sodium silver antimonide (Na3Ag3Sb2) in R-3m, No. 166, uniaxial [0001] strain of -1% / vdW-DF2 / volume 28 Å³/atom
Ti-Mo-Al compound TiMo4Al3 in I4/mmm, No. 139, cell parameters taken from TiCu4Al3 / PBEsol / lowest optical phonon at the zone centre (negative if imaginary) -45.40 cm⁻¹
Hg3Zn2Te5 in I-4m2, -1.2% uniaxial strain along [001] / r2SCAN+D3(BJ) / computed smallest direct gap 0.333 eV
NaAlAsH in P63mc, +2% uniaxial strain along [11-20] / WC / energy relative to the unstrained cell 1.832 meV/atom / uniaxial stress, positive in tension 1.643 GPa
Mn-Co-Pt-Ni compound MnCoPtNi in Pmmm, No. 47, (001) in-plane biaxial strain of +1.5% / HSE06 / computed band gap 0.0 eV
Cd3STe2 in Imm2, -3% biaxial strain in the (001) plane / PET-OMAD-S+D3(BJ) (machine-learned potential) / volume 29 Å³/atom
zinc-blende BeS, (110) in-plane biaxial strain of -1% / r2SCAN+D3(BJ)-ATM / computed band gap 3.4 eV [experimental value: unstrained BeS (F-43m): band gap = 5.5 eV]
HfZr2TiN4 in P-6m2 / PBEsol+DMFT / largest lasting moment of a d shell in the paramagnet 0.075 μB / largest instantaneous moment of a d shell 1.389 μB / mass enhancement of the quasiparticles 1.048
VSeCl in C2/m, No. 12, cell parameters taken from VSCl / HSE06+D3(BJ) (remark: doubtful: the run may have ended in a false, metastable or unconverged electronic or spin state) / density of states within about 0.2 eV of the Fermi level 0.155 states/eV per atom / spin polarisation near the Fermi level -29.33 % / largest spin moment on one atom 0.451 μB
Ca2Si3GeO10 in P-1, No. 2 / MACE-MPA-0+D3(BJ) (machine-learned potential) / transverse speed of sound in a polycrystal 4.358 km/s / elastic Debye temperature 660.0 K
antiperovskite Ca3SnO, -4.5% uniaxial deformation along [111], cell otherwise fixed / PBEsol (remark: without LO-TO splitting) / highest zone-center phonon 334 cm-1
Cs3Ta2BiO9 in P-3m1 / MACE-MPA-0 (machine-learned potential) / shear modulus (Hill average) 57.08 GPa / Young's modulus (Hill average) 125.8 GPa / elastic constant C11 130.9 GPa / elastic constant C12 13.91 GPa / elastic constant C13 11.36 GPa / elastic constant C33 138.7 GPa
GeO2 in C2, No. 5 / MACE-MPA-0 (machine-learned potential) / volume 17 Å³/atom [experimental value: GeO2 (P42/mnm): volume = 9.22 Å³/atom (diffraction)]
zinc cadmium phosphide (Zn3CdP8) in P1, No. 1 / HSE06 (remark: doubtful: it includes the strain energy of another functional's geometry) / energy of mixing from CdP2 and ZnP2 in the Pna21 structure 9.957 meV/atom
Mn-Co-Sn compound MnCo2Sn3 in Cmmm, No. 65, (100) in-plane biaxial strain of +1% / r²SCAN / lattice constant a 5.500 Å / lattice constant b 8.937 Å / lattice constant c 4.406 Å / density 8.112 g/cm³ / mean distance to the nearest neighbour 2.641 Å / shortest distance from Sn to its first shell of neighbours 2.623 Å
In-Au-Al compound InAu2Al in P4/mmm, No. 123 / HSE06 / volume 19 Å³/atom